Simulation summary

compound; functional; volume [Å³/atom]; experiment
columbite-type SnO2; DFT-PBEsol; 11.9; SnO2 (P42/mnm): volume 11.91 Å³/atom (diffraction)